{"compound": "Fe2GeO4", "space_group": "Fd-3m", "experiment": "volume 10.63 Å³/atom (diffraction)", "method": "r2SCAN+U", "volume [A^3/atom]": 10.7}